First-principles data

According to r2SCAN+D3(BJ), Cu3Ir in #194 has a volume per atom of 12 A^3/atom.
According to PBEsol, Pt7Mg3 in #12 has a volume per atom of 15 A^3/atom.
According to r2SCAN, ordered Ca3Sn0.75Si0.25O in #123 has a volume per atom of 22 A^3/atom.
At the PBEsol level, GaInTe3 in #14 shows a volume per atom of 33 A^3/atom.
According to HSE06, Sn2CuAu8 in #12 has a volume per atom of 19 A^3/atom.
According to PBEsol, ordered CrIn2Se3.5S0.5 in #8 has a volume per atom of 24 A^3/atom.
According to PET-OMat-S (machine-learned potential), Bi4Ni in #125 has a volume per atom of 27 A^3/atom.
According to r2SCAN, CdS in #160 has a volume per atom of 25 A^3/atom. In experiments on CdS (F-43m), the volume is 24.81 Å³/atom (diffraction).
According to PET-OMAD-S (machine-learned potential), Mo4W5 in #12 has a volume per atom of 16 A^3/atom.
At the HISS level, Al6NiCo5 in #71 (remark: doubtful) shows a volume per atom of 12 A^3/atom.
According to r2SCAN, MoTi2Al3 in Pm has a volume per atom of 16 A^3/atom.
According to PBEsol, Al3Ni3Co in #44 has a volume per atom of 12 A^3/atom.